Computed values

W3VSe6Te2 in P3m1
functional: DFT-PBE
net magnetization: 0.07 Bohr magnetons per atom

Cu2SiO4 in I41/amd, -0.75% uniaxial strain along [001]
functional: DFT-PBEsol
net magnetization: 0.26 Bohr magnetons per atom

MnFe2 in P-3m1, -3% biaxial strain in the (0001) plane
functional: DFT-PBEsol
net magnetization: 1.62 Bohr magnetons per atom

RuNbO4 in P21/c
functional: LAK
net magnetization: 0.17 Bohr magnetons per atom

Cr3Hf2ZrN6 in Amm2, at 4 GPa
functional: WC
net magnetization: 0.65 Bohr magnetons per atom

HfMoCl6 in P312, at 3 GPa
functional: DFT-PBE
net magnetization: 0.25 Bohr magnetons per atom

MnFe4Co3 in Cmm2
functional: DFT-PBE
net magnetization: 2.10 Bohr magnetons per atom

Bi2RuAlO6 in Fm-3m, at 8 GPa
functional: DFT (LDA)
remark: doubtful
net magnetization: 0.00 Bohr magnetons per atom

Mn2OSe in P-4m2, +2% biaxial strain in the (001) plane, other dimensions held
functional: rVV10+U
net magnetization: 0.00 Bohr magnetons per atom

Fe2CoNiB2 in Pma2, +1% biaxial strain in the (001) plane
functional: DFT-PBEsol
net magnetization: 0.75 Bohr magnetons per atom

MnTi2O4 in Fd-3m
functional: DFT (r2SCAN)
net magnetization: 0.79 Bohr magnetons per atom

LaLuNi2O6 in Imm2, spins alternating (110) planes
functional: DFT-PBEsol
remark: doubtful
net magnetization: 0.00 Bohr magnetons per atom

LaVSe2Te2 in P-6m2
functional: DFT (LDA)
net magnetization: 0.34 Bohr magnetons per atom

CoCrCl6, sheet, +2% uniaxial strain along a shortest lattice vector
functional: DFT (LDA)
net magnetization: 0.38 Bohr magnetons per atom

MnPdNiIn in F-43m
functional: DFT-PBE
net magnetization: 1.05 Bohr magnetons per atom

L10 FeNi
functional: AM05
net magnetization: 1.58 Bohr magnetons per atom
measured: Fe0.5Ni0.5 (alloy, Fm-3m): saturation moment per atom 1.65 μB (magnetisation)

RbNiCl3 in P63/mmc, -3% biaxial strain in the (0001) plane, other dimensions held
functional: hybrid DFT (HSE06)
net magnetization: 0.40 Bohr magnetons per atom

Ba4Cr2O7 in Cmce
functional: DFT (r2SCAN)
net magnetization: 0.00 Bohr magnetons per atom

WC-type VC, +2% biaxial strain in the (0001) plane
functional: DFT-PBEsol
net magnetization: 0.29 Bohr magnetons per atom

Gd2O2S in I4/mmm
functional: WC
net magnetization: 2.80 Bohr magnetons per atom

MoSbF in P-6m2
functional: PBE+D3(BJ)
net magnetization: 0.34 Bohr magnetons per atom

TiOHCl in Pmm2, +1.6% biaxial strain in the (001) plane
functional: DFT (r2SCAN)
net magnetization: 0.49 Bohr magnetons per atom

A15 V3Ga in Pm-3n
functional: RPBE
net magnetization: 0.14 Bohr magnetons per atom

CuGe2HfO5 in P3m1
functional: DFT-PBE
net magnetization: 0.00 Bohr magnetons per atom

V3Fe2PbO8 in Ama2
functional: DFT (r2SCAN)
net magnetization: 0.07 Bohr magnetons per atom

CoNiI4 in C2/m, +2% biaxial strain in the (100) plane
functional: vdW-DF-C09
net magnetization: 0.50 Bohr magnetons per atom

B2 CoFe in Pm-3m, +3% uniaxial strain along [111]
functional: DFT (r2SCAN)
net magnetization: 2.39 Bohr magnetons per atom
measured: unstrained CoFe (CsCl type (B2), Pm-3m): saturation moment per atom 2.35 μB (atomically ordered)

Mn4CoPtNi2 in P4mm
functional: DFT-PBE
net magnetization: 2.25 Bohr magnetons per atom

Ti2CoSi in F-43m, +2% biaxial strain in the (001) plane, other dimensions held
functional: DFT (r2SCAN)
net magnetization: 0.75 Bohr magnetons per atom

Fe4SeTe3 in P3m1, on the lattice of Mn4SeTe3
functional: DFT-PBE
net magnetization: 0.00 Bohr magnetons per atom

FeSn2 in Fmmm
functional: RPBE
net magnetization: 0.00 Bohr magnetons per atom

CuCo2CrO4 in C2/m, -1% biaxial strain in the (001) plane
functional: DFT (LDA)
net magnetization: 0.51 Bohr magnetons per atom